Simulation summary

formula	space group	system	experimental value	functional	volume per atom [Å³ per atom]
hexagonal SnNaP	P6_3mc, hexagonal	-	-	PET-OMAD-S (machine-learned potential)	25.0
tetragonal SiS2	I-42d	-3% biaxial strain in the (001) plane	unstrained SiS2 (I-42d): volume = 21.34 Å³/atom (diffraction)	GGA-PBE	22.5
tetragonal Ru2TaTi	P4/mmm, tetragonal	-	-	r²SCAN	15.0
tetragonal PtS	P4_2/mmc, tetragonal	-	volume = 18.36 Å³/atom (diffraction)	rSCAN	18.7